compound & space group & system & theory & remark & result & lab value \\
\hline
GeSi3 & P3m1, trigonal & - & PET-OMat-S (machine-learned potential) & - & minimum optical phonon frequency ω_min at the Γ point (imaginary modes negative) 92.20 cm^-1 & - \\
Mg2Cl3Br & P3m1 & - & r2SCAN+D3(BJ) & - & formation enthalpy -2.14 eV atom⁻¹ & - \\
Ag5CuSn6 & P-3m1 & -0.5% biaxial strain in the (0001) plane & LDA & doubtful & elastic strain energy 0.678 meV atom⁻¹ & - \\
CrWN2 & R-3m, rhombohedral & - & PET-OMat-S (machine-learned potential) & not the ground state & mean atomic volume 9.5 Å³ per atom & - \\
SrTiO3 & Imma, orthorhombic & -1.5% uniaxial strain along [100], other dimensions held & PBEsol & - & average nearest-neighbor distance 2.069 Å; shortest Ti–neighbor distance in the first coordination shell 1.941 Å; maximum first-shell Ti–neighbour separation r_max 1.955 Å & - \\
In2O3 & Fdd2, orthorhombic & - & GLLB-SC & - & average electron effective mass 0.22 m_e & In2O3 (cubic, Ia-3): electron mass 0.3 m_e \\
InGaNSb & P3m1 & -3% biaxial strain in the (0001) plane, other dimensions held & LDA & - & average DOS within approximately ±0.2 eV of the Fermi level 0.233 states/eV per atom; half-trace of the in-plane stress tensor (compression negative) -6.051 GPa & - \\
ZrSi5Ge6 & C2, monoclinic & - & PBE & doubtful & mh* (harmonic average over directions) 0.570 m_e & - \\
Mn2OSe & P-4m2, tetragonal & - & HSEsol & - & magnetic moment per atom 0.00 μ_B/atom & - \\
Cu2SSe & P3m1, trigonal & - & PBEsol & - & average DOS within approximately ±0.2 eV of the Fermi level 0.800 states/eV per atom & - \\
beta-Co & - & - & r2SCAN & - & mean atomic volume 10.8 Å³ per atom & volume 11.13 Å³/atom (diffraction) \\
Si3C2Ge & I-4m2 & -1.5% biaxial strain in the (001) plane & PBEsol & - & average DOS within approximately ±0.2 eV of the Fermi level 0.209 states/eV per atom; half-trace of the in-plane stress tensor (compression negative) -4.346 GPa & - \\
SiO2 & C2, monoclinic & - & PBE+D3 & - & average electron effective mass 1.36 m_e & SiO2 (amorphous): electron mass 0.5 m_e (film, tunnelling effective mass, thermally grown thin oxide, Fowler-Nordheim tunnelling) \\
Eu2SSe & R-3m & - & PBE & - & a-axis length 4.216 Å; unit-cell parameter c 20.70 Å; mass density 6.489 g/cc; average nearest-neighbor distance 2.963 Å & - \\
SnSiO4 & Cmmm, orthorhombic & -1.5% biaxial strain in the (100) plane & PBEsol & without LO-TO splitting & highest phonon wavenumber at q = 0 (without LO–TO splitting) 858 cm^-1 & - \\
ScInCrO5 & Cmc2_1, orthorhombic & - & PBE+U & - & largest local magnetic moment (spin contribution) 2.170 μ_B & - \\
α-Ga4GeO8 & - & +4.5% shear strain between [010] and [001] & r2SCAN & - & average electron effective mass 0.28 m_e & - \\
Y6InGaC2 & Fm-3m, cubic & on the lattice of Y6AlGaC2 & PET-MAD-S 1.6 (machine-learned potential) & - & K0 91 GPa & - \\
AuHgPb8 & C222, orthorhombic & - & LAK & doubtful & density of states at the Fermi level 0.365 states/eV per atom & - \\
ZnSe & - & +3.6% biaxial strain in the (001) plane & PET-MAD-S 1.6 (machine-learned potential) & - & elastic strain energy 14.16 meV atom⁻¹; half-trace of the in-plane stress tensor (compression negative) 2.670 GPa & - \\
C2Si & Imm2 & - & PET-OMAD-S (machine-learned potential) & - & formation enthalpy 0.17 eV atom⁻¹ & - \\
CoPtSi2 & P2_1, monoclinic & -2% biaxial strain in the (001) plane & PBE & - & mean atomic volume 12.8 Å³ per atom & - \\
AlGa2N3 & Cm, monoclinic & - & PET-MAD-S 1.6 (machine-learned potential) & - & mean atomic volume 11.1 Å³ per atom & - \\
CoAg2Al & R-3m & - & PET-OMat-S (machine-learned potential) & without LO-TO splitting & highest phonon wavenumber at q = 0 (without LO–TO splitting) 252 cm^-1 & - \\
InBPSb & Pmm2, orthorhombic & - & PBEsol & - & mass density 5.456 g/cc; average nearest-neighbor distance 2.197 Å; a-axis length 3.214 Å; length of lattice vector b 3.972 Å; unit-cell parameter c 6.637 Å; mean distance between the boron site and the 4 closest atoms 2.146 Å & - \\
Sr2HfRuO6 & I4/m, tetragonal & +2.25% shear strain between [110] and [001] & PBE & doubtful: the cells may differ in a second way, such as a distortion that only some of them made, so their differences needn't come from the stated change & average DOS within approximately ±0.2 eV of the Fermi level 0.284 states/eV per atom; electron spin polarization in an energy window around EF -98.94 %; elastic strain energy 0.532 meV atom⁻¹; stress in shear 1.177 GPa & - \\
Ga3AlO6 & Cm & +1% biaxial strain in the (001) plane & PBE & - & mean atomic volume 10.8 Å³ per atom & - \\
Re4SSeTe6 & P3m1, trigonal & - & LDA & doubtful & magnetic moment per atom 0.00 μ_B/atom & - \\
K2CaH2Br2 & P4/mmm & - & SevenNet-0+D3(BJ) (machine-learned potential) & without LO-TO splitting & highest phonon wavenumber at q = 0 (without LO–TO splitting) 1227 cm^-1 & - \\
HgZn3Se2Te2 & Pmm2, orthorhombic & +1.5% uniaxial strain along [100] & PBEsol+D3(BJ) & - & mh* (harmonic average over directions) 0.110 m_e & - \\
Hg2GeSe4 & Aem2, orthorhombic & - & r2SCAN & doubtful: it includes the strain energy of another functional's geometry & energy relative to the ordered I-4 structure 67.88 meV atom⁻¹ & - \\
rhombohedral Sb & - & - & MS2 & - & mean atomic volume 29.4 Å³ per atom & volume 30.20 Å³/atom (diffraction) \\